Simulation summary

NaAlSnTeSe₃ in P1 (at p = 4 GPa) was studied in PBEsol (remark: without LO-TO splitting), where its highest zone-center phonon equals 392 cm⁻¹.

Within r2SCAN, YLuPAsO₈ in I4̄m2 (remark: without LO-TO splitting) is found to have a highest zone-center phonon of 1050 cm⁻¹.

Within PBEsol, ε-titanium(II) oxide ((0001) plane strained biaxially by +1.5%) (remark: without LO-TO splitting) is found to have a highest zone-center phonon of 562 cm⁻¹.

Au₂CaSiSe₂Te₂ in C2 was studied in PET-OMAD-S+D3(BJ) (machine-learned potential) (remark: without LO-TO splitting), where its highest zone-center phonon equals 410 cm⁻¹.

Within PET-MAD-S 1.6 (machine-learned potential), K2HfH6 in P-62m (remark: without LO-TO splitting) is found to have a highest zone-center phonon of 1331 cm⁻¹.

Within LDA, NaAlS₂ in I4̄2d (remark: without LO-TO splitting) is found to have a highest zone-center phonon of 469 cm⁻¹.

Within rev-vdW-DF2, 3R-tungsten(IV) sulfide ([11̄00], [112̄0] shear strain component = +3%) (remark: without LO-TO splitting) is found to have a highest zone-center phonon of 425 cm⁻¹. When unstrained WS2 (P63/mmc) is measured, the highest zone-centre phonon is 438.3 cm⁻¹ (powder, 300 K, infrared reflectance).

YCd₂AsO₆ in R3 was studied in r2SCAN (remark: without LO-TO splitting), where its highest zone-center phonon equals 740 cm⁻¹.